Task: estimate the r²SCAN result for SrLiP [#187].
Answer: heat of formation -1.07 eV per atom

Q: What does r2SCAN+rVV10, for the best-conducting or the mean polarisation give for BaKGe3Te [#63] (wavelength: 633, thickness: 10) (remark: above a zero of ε1 at 3.26 eV that is too damped to count)?
A: The Epl of the lowest plasmon mode (best-conducting or average polarization) is 11.10 eV.

Task: estimate the r2SCAN+rVV10 result for monoclinic InLi3Cl6 [#12].
Answer: density 2.83 g/cm3, E_hull (compound itself excluded from the hull) 3 meV per atom and E_coh 3.40 eV per atom

Q: What does r2SCAN+rVV10 give for Ta4O5 [#65]?
A: The heat of formation is -2.43 eV per atom.

Task: estimate the G0W0 from r2SCAN result for B1 YN.
Answer: smallest direct energy gap from single-shot GW with r²SCAN orbitals and eigenvalues 1.57 eV and energy of the minimum direct gap above Eg in r²SCAN-based G₀W₀ 0.45 eV
Experimentally, it has a smallest direct gap of 1.45 eV (powder, optical absorption edge).

Task: estimate the r²SCAN result for RhPdPb4 [I422].
Answer: magnetization M 0.00 μB per atom

Q: What does r2SCAN, of the electrons alone, at long wavelengths give for Ho2O3 [#12]?
A: The optical refractive index is 2.013 and the Δn is 0.040.
Measurements on Ho2O3 (C2/m) find a refractive index of 2.03 (B, at 589 nm).

Q: What does r²SCAN give for GeN2H4 [#36]?
A: The magnetization M is 0.00 μB per atom.

Task: estimate the r2SCAN+rVV10 result for Pt2Ag3 [P63/mmc].
Answer: plasma frequency maximized over polarization directions 7.05 eV and plasma frequency spread Δωp (max − min) 1.15 eV

Q: What does GGA-PBE give for Y2RuRhB4 [P21/m]?
A: The magnetization M is 0.00 μB per atom.

Task: estimate the GGA-PBEsol result for fcc PdH.
Answer: mean atomic volume 8.4 Å³ per atom
When it is measured, the volume is 8.52 Å³/atom (diffraction).

Task: estimate the HSE06+D3 result for AsSI [P21/c].
Answer: heat of formation -0.18 eV per atom

Q: What does r2SCAN, of the electrons alone, at long wavelengths give for cubic NaSbO3 [#227]?
A: The optical refractive index is 1.786 and the Δn is 0.000.
In experiments on NaSbO3 (R-3), the refractive index is 1.75 (powder, commercial grade, about 95% pure) and the size of the birefringence is 0.21 (at 589 nm, optically negative, rotary compensator).

Q: What does r²SCAN give for AlNb6Sb [#200]?
A: The density is 8.16 g/cm3, the E_hull (compound itself excluded from the hull) is 27 meV per atom, the E_coh is 5.88 eV per atom and the D(EF) is 1.13 per eV per atom.

Task: estimate the r2SCAN+rVV10 result for BeLi2F4 [#63].
Answer: density 2.63 g/cm3, E_hull (compound itself excluded from the hull) 17 meV per atom and E_coh 4.87 eV per atom

Task: estimate the r2SCAN+U result for grattarolaite (Fe3O3(PO4)) [R3m].
Answer: computed band gap 2.76 eV

Task: estimate the r2SCAN+rVV10 result for Ba2NaN [#164].
Answer: mean atomic volume 35.9 Å³ per atom

Q: What does r²SCAN give for Na2B2F4H4 [#1]?
A: The density is 1.95 g/cm3 and the E_coh is 4.05 eV per atom.

Task: estimate the HSE result for LiH [#194].
Answer: computed lowest direct bandgap 4.05 eV

Q: What does r2SCAN+rVV10 give for BaGe2Cl6 [#147]?
A: The density is 3.18 g/cm3, the E_hull (compound itself excluded from the hull) is 68 meV per atom and the E_coh is 3.61 eV per atom.

Q: What does r2SCAN+rVV10 give for B2AsS [P-3m1]?
A: The computed band gap is 0.29 eV.

Task: estimate the r²SCAN result for NbAgO3 [#161].
Answer: magnetization M 0.00 μB per atom

Q: What does r2SCAN+rVV10 give for KNa2Bi [Pnma]?
A: The magnetization M is 0.00 μB per atom.

Q: What does r²SCAN give for TaSeS [#186]?
A: The mean atomic volume is 21.6 Å³ per atom.

Task: estimate the phonons alone in r2SCAN, at 300 K result for Cs2PtHgCd [Immm].
Answer: electron MFP at 300 K from r²SCAN 10.8 nm

Task: estimate the r2SCAN+rVV10 result for CaAuIn2 [Cmcm].
Answer: fraction of incident solar radiation absorbed by a flat surface 39 %, quasi-static Q_LSPR (−ε1/ε2) at 633 nm 0.09, optical reflectance for 633 nm light 56 %, light transmittance τv of a layer of thickness 10 nm under daylight illumination 20 % and reflectance difference between polarizations at 633 nm 22 points

Q: What does r²SCAN give for orthorhombic Ga2Se3 [#44]?
A: The electron effective mass m* is 0.19 mₑ.

Task: estimate the r²SCAN result for Zr3K2OF12 [#166].
Answer: static k value 9.8

Task: estimate the r2SCAN+rVV10 result for Pd3Cs2S4 [#69].
Answer: density 5.08 g/cm3, E_hull (compound itself excluded from the hull) -81 meV per atom and E_coh 3.92 eV per atom
As measured, Pd3Cs2S4 (C2/m) has a density of 5.07 g/cm³ (X-ray).

Task: estimate the r²SCAN result for Ba2Sb [#139].
Answer: fraction of incident solar radiation absorbed by a flat surface 68 %, light transmittance τv of a layer of thickness 200 nm under daylight illumination 0.0 % and ratio of the second-largest to the largest principal plasma energy 1

Q: What does r2SCAN+rVV10 give for PrBi [Fm-3m]?
A: The heat of formation is -1.22 eV per atom.
Experimentally, it has a formation enthalpy of -47.8 kcal/mol (NaCl type).

Task: estimate the r²SCAN result for YbLa [#221].
Answer: mean atomic volume 36.5 Å³ per atom